Calculated properties

According to MACE-MPA-0+D3(BJ) (machine-learned potential), BaFCl (P4/nmm) ((001) biaxial strain, ε = +2.25%) has a volume of 24.1 Å³ per atom. In experiments on unstrained BaFCl (P4/nmm), the volume is 23.25 Å³/atom (diffraction). According to SevenNet-l3i5 (machine-learned potential), ordered Sn0.5Ge0.5S0.5Se0.5 (P3m1) has a volume of 26.5 Å³ per atom.